half-Heusler ErNiSb: calculated and measured properties

Lattice constant a: calculated: PBEsol 6.257 Å; LDA 6.197 Å | expt.: 6.271 Å (diffraction); 6.267 Å (polycrystal, powder X-ray diffraction); 6.247 Å (half-Heusler, MgAgAs type)
Volume: calculated: PBEsol 20.41 Å³/atom; PBE 20.98 Å³/atom; r²SCAN+rVV10 20.26 Å³/atom; PBE+U 21 Å³/atom; HSEsol 19.99 Å³/atom; N12 20.63 Å³/atom; PET-OMat-S (machine-learned potential) 20.92 Å³/atom; LDA 19.83 Å³/atom; r2SCAN 20.52 Å³/atom; MACE-MPA-0 (machine-learned potential) 21.12 Å³/atom; HSE06 20.64 Å³/atom | expt.: 20.55 Å³/atom (diffraction)
Lattice thermal conductivity at 300 K: calculated: r2SCAN 10 W/(m K) | expt.: 4 W/(m K) (thermal conductivity, polycrystal, 295 K, less the electrons' part, laser flash with Dulong-Petit heat capacity)
Mean speed of sound: calculated: r2SCAN 2.95 km/s | expt.: 2.75 km/s (half-Heusler (MgAgAs type), ceramic, 300 K, pulse-echo ultrasound)